Computed values

SnTaO3 [C2, monoclinic] / MACE-MPA-0 (machine-learned potential) / atomic volume: 17.7 Å³/atom; vs experimental value: SnTaO3 (Pm-3m): volume 11.68 Å³/atom (diffraction)
CdHg2S2Se [Cmc21, orthorhombic] / DFT (r2SCAN) / atomic volume: 26.9 Å³/atom
Mg4Sc5Rh [P4/mmm, tetragonal] / DFT (r2SCAN) / atomic volume: 22.1 Å³/atom
Ag6SnSb [P-6m2, hexagonal] / MACE-MPA-0 (machine-learned potential) / atomic volume: 19.8 Å³/atom
La3PdPtGe2 [C2/c, monoclinic] / DFT (r2SCAN) / atomic volume: 25.5 Å³/atom
BaAu4As2 [C2/m, monoclinic] / DFT (r2SCAN) / atomic volume: 24.7 Å³/atom
CuIn2Se3Cl [Cm, monoclinic] / DFT (PBEsol) / atomic volume: 26.9 Å³/atom
CaTaNO2 [I4/mcm, tetragonal] / DFT (PBEsol) / atomic volume: 12.1 Å³/atom
NiAg2Cu5 [Cm, monoclinic] / DFT (r2SCAN) / atomic volume: 12.9 Å³/atom
GaB3N4 [P-43m, cubic] / DFT (r2SCAN) / atomic volume: 7.2 Å³/atom
TaV2 [P63/mmc, hexagonal] / DFT (PBEsol) / atomic volume: 14.6 Å³/atom; vs experimental value: TaV2 (Fd-3m): volume 15.29 Å³/atom (diffraction)
Ta3NbO8F4 [Pmm2, orthorhombic] / DFT (r2SCAN) / atomic volume: 15.2 Å³/atom
Hf2VN3 [P-3m1, trigonal] / SevenNet-l3i5 (machine-learned potential) / atomic volume: 10.6 Å³/atom
CdIrSn2 [Cmcm, orthorhombic] / DFT (r2SCAN) / atomic volume: 21.0 Å³/atom
Rh8Pt [I4/mmm, tetragonal] / DFT (PBEsol) / atomic volume: 13.7 Å³/atom
ZnSnBiSb [Cc, monoclinic] / AM05 / atomic volume: 33.7 Å³/atom
Cu6AlAg [Cmmm, orthorhombic] / PET-OMAD-S (machine-learned potential) / atomic volume: 12.4 Å³/atom
ZnGaAsS [R3m, rhombohedral] / DFT (r2SCAN) / atomic volume: 21.3 Å³/atom
CaCu4As2 [P42/mnm, tetragonal] / PET-OMat-S (machine-learned potential) / atomic volume: 15.8 Å³/atom
CoPdNi2 [I-4m2, tetragonal] / EAM (force field) / atomic volume: 12.1 Å³/atom
monoclinic terbium orthoniobate / DFT (PBEsol) / atomic volume: 12.2 Å³/atom; vs experimental value: volume 12.99 Å³/atom (296 K, diffraction)
SrCaPt2SiGe5 [Amm2, orthorhombic] / MACE-MPA-0 (machine-learned potential) / atomic volume: 20.4 Å³/atom
CaHOAt [C2/m] / DFT (r2SCAN) / atomic volume: 22.4 Å³/atom
Rb3K2CuAs2 [R-3m, rhombohedral] / r²SCAN+D4+SOC / atomic volume: 32.3 Å³/atom